Computed values

AlB2-type titanium diboride in P6/mmm | DFT (PBEsol) | density of states within about 0.2 eV of the Fermi level 0.128 states/eV per atom | Drude plasma energy (mean over directions) 3.659 eV | Drude plasma energy (in the basal plane) 3.769 eV | Drude plasma energy (along c) 3.428 eV | resistivity times mean free path, ρλ (mean over directions) 22.27 10⁻¹⁶ Ω m² | resistivity times mean free path, ρλ (in the basal plane) 20.37 10⁻¹⁶ Ω m²
Na$_2$O (sodium oxide) in Fm-3m | DFT (PBE) | volume 14.8 Å³/atom; vs experimental value: volume 14.25 Å³/atom (diffraction)
half-Heusler TiNiSi, +2.4% [001] uniaxial strain | HSE06 hybrid DFT | computed band gap 0.99 eV
TiSi$_3$C$_4$ in P-4m2, under biaxial strain of -2% in the (001) plane | GFN1-xTB (tight binding) | volume 11.1 Å³/atom
cristobalite-type boron phosphate, under biaxial strain of +2% in the (100) plane | GLLB-SC | mean electron mass 0.60 m_e
Ti3AlGe in Pm-3m | DFT (PBEsol) | volume 19.8 Å³/atom
RhTe (rhodium monotelluride) in P6$_3$/mmc | RPBE | density of states within about 0.2 eV of the Fermi level 0.707 states/eV per atom
wurtzite zinc oxide, under 8 GPa pressure | DFT (PBEsol) | shear modulus (Hill average) 32.29 GPa | Young's modulus (Hill average) 91.46 GPa | elastic constant C11 227.0 GPa | elastic constant C12 166.1 GPa | elastic constant C13 152.4 GPa; vs experimental value: ZnO (P63mc) at ambient pressure: shear modulus 45.5 GPa (single crystal, 298 K), Young's modulus 123.5 GPa (ceramic, pore-free), C11 209.7 GPa (single crystal, 300 K); ZnO (wurtzite, P63mc) at ambient pressure: C13 105 GPa; ZnO (zincite, P63mc) at ambient pressure: C12 121.1 GPa (single crystal, 298 K)
Al$_2$PSb in P3m1 | GW (G0W0 from PBE) | computed smallest direct gap 0.859 eV
ScAuAl intermetallic in P6$_3$mc | revPBE | energy of formation -0.74 eV/atom
HfCl$_2$ (hafnium dichloride) in Fm-3m | DFT (PBEsol) | volume 19.3 Å³/atom
WC-type niobium nitride, under biaxial strain of +2% in the (11-20) plane | DFT (PBEsol) | lattice constant a 2.971 Å | lattice constant c 2.914 Å | density 8.095 g/cm³ | mean distance to the nearest neighbour 2.232 Å | shortest distance from N to its first shell of neighbours 2.232 Å | longest distance from N to its first shell of neighbours 2.257 Å; vs experimental value: unstrained NbN (NaCl type, Fm-3m): density 8.4 g/cm³; unstrained NbN (WC type, P-6m2): a = 2.95, c = 2.772 Å (N-deficient, NbN0.80-NbN0.90)
Al$_3$PSb$_2$ in I-4m2, shear strain of +3.38% between the [001] and [100] directions | PET-MAD-S 1.6+D3(BJ) (machine-learned potential) | mean lattice thermal conductivity at 300 K 27.78 W/(m K) | lattice thermal conductivity across the c axis at 300 K 30.86 W/(m K) | mean lattice thermal conductivity at 300 K with a single isotope of each element 28.29 W/(m K)
cubic aluminum arsenide, under biaxial strain of -2% in the (111) plane | DFT (PBEsol) | hole mass (harmonic mean over directions) 0.243 m_e | energy relative to the unstrained cell 9.514 meV/atom | mean in-plane stress, positive in tension -3.361 GPa
Hf3TiC4 in Pm-3m | PET-OMAD-S (machine-learned potential) | bulk modulus 235 GPa
Na$_4$H$_3$F in Pm-3m | PET-OMAD-S (machine-learned potential) | shear modulus (Hill average) 23.89 GPa | Young's modulus (Hill average) 56.12 GPa | highest zone-centre vibration of the computed cell 851.2 cm⁻¹ | energy of mixing from NaF and NaH in the Fm-3m structure 0.747 meV/atom | Poisson's ratio (Hill average) 0.175 | longitudinal speed of sound in a polycrystal 5.851 km/s